With r2SCAN, we obtain for Al2SnO5 (Cmcm) a shear modulus of 85.9 GPa, a Young's modulus of 223 GPa, a Poisson ratio of 0.30, a density of 4.79 g/cm³, a hydrostatic bulk modulus of 186 GPa and a universal anisotropy index of 0.27.
When V2O5 (Pmmn) is measured, the bulk modulus is 50 GPa. When V2O5 (shcherbinaite, Pmmn) is measured, the density is 3.36 g/cm³ (synthetic). With r2SCAN+rVV10, we obtain for divanadium pentoxide (P2_1/c) a shear modulus of 13.2 GPa, a Young's modulus of 33.1 GPa, a Poisson ratio of 0.25, a density of 3.08 g/cm³, a hydrostatic bulk modulus of 17.7 GPa and a universal anisotropy index of 2.6.
With r2SCAN, we obtain for SrCaMg4Pt2 (Amm2) a shear modulus of 22.8 GPa, a Young's modulus of 59.0 GPa, a Poisson ratio of 0.29, a density of 5.37 g/cm³, a hydrostatic bulk modulus of 46.5 GPa and a universal anisotropy index of 0.29.
Measurements on FePO4 (P3121) find a density of 3.02 g/cm³ (α, trigonal) and a bulk modulus of 24.2 GPa (high-pressure neutron powder diffraction). With r2SCAN+U, we obtain for trigonal ferric orthophosphate a shear modulus of 18.4 GPa, a Young's modulus of 44.5 GPa, a Poisson ratio of 0.21, a density of 3.02 g/cm³, a hydrostatic bulk modulus of 25.0 GPa and a universal anisotropy index of 0.77.
Calculations on AgIn3As2Te2 (P-4m2) with r2SCAN+rVV10 yield a shear modulus of 18.8 GPa, a Young's modulus of 50.3 GPa, a Poisson ratio of 0.34, a density of 5.80 g/cm³, a hydrostatic bulk modulus of 51.5 GPa and a universal anisotropy index of 0.58.
With r2SCAN, we obtain for Y2V2Co15 (R-3m) a shear modulus of 70.8 GPa, a Young's modulus of 186 GPa, a Poisson ratio of 0.31, a density of 7.98 g/cm³, a hydrostatic bulk modulus of 164 GPa and a universal anisotropy index of 0.11.
Calculations on Sc2Pd2Ga (C2/c) with r2SCAN yield a shear modulus of 27.1 GPa, a Young's modulus of 75.3 GPa, a Poisson ratio of 0.39, a density of 6.94 g/cm³, a hydrostatic bulk modulus of 114 GPa and a universal anisotropy index of 2.8.
Calculations on In3SeF7 (P3m1) with r2SCAN+rVV10 yield a shear modulus of 8.3 GPa, a Young's modulus of 21.5 GPa, a Poisson ratio of 0.30, a density of 4.05 g/cm³, a hydrostatic bulk modulus of 10.6 GPa and a universal anisotropy index of 26.
Calculations on NiCuGa (Cm) with r2SCAN yield a shear modulus of 38.6 GPa, a Young's modulus of 108 GPa, a Poisson ratio of 0.39, a density of 8.98 g/cm³, a hydrostatic bulk modulus of 168 GPa and a universal anisotropy index of 28.
With r2SCAN, we obtain for Mg2HfTiRh4 (P4/mmm) a shear modulus of 83.9 GPa, a Young's modulus of 217 GPa, a Poisson ratio of 0.29, a density of 9.40 g/cm³, a hydrostatic bulk modulus of 175 GPa and a universal anisotropy index of 0.01.
Calculations on La8As4P3S (R-3m) with r2SCAN+rVV10 yield a shear modulus of 46.5 GPa, a Young's modulus of 116 GPa, a Poisson ratio of 0.25, a density of 5.65 g/cm³, a hydrostatic bulk modulus of 76.2 GPa and a universal anisotropy index of 0.80.
With r2SCAN, we obtain for TiRhIrCu (Pmmm) a shear modulus of 103 GPa, a Young's modulus of 270 GPa, a Poisson ratio of 0.31, a density of 12.4 g/cm³, a hydrostatic bulk modulus of 240 GPa and a universal anisotropy index of 0.79.